Calculated properties

## defect chalcopyrite HgIn$_{2}$Se$_{4}$
PBE0@PBE results
calculated E$_{g}$ (direct): 1.936 eV
measured: band gap = 1.45 eV

## Mg1 O2 Zn1 in P$\bar{3}$m1, uniaxial [11$\bar{2}$0] strain of +2.4%
HSE06@PBE results
calculated E$_{g}$ (direct): 3.674 eV
measured: Mg1 O2 Zn1 (alloy, P63mc): band gap = 4.5 eV (film)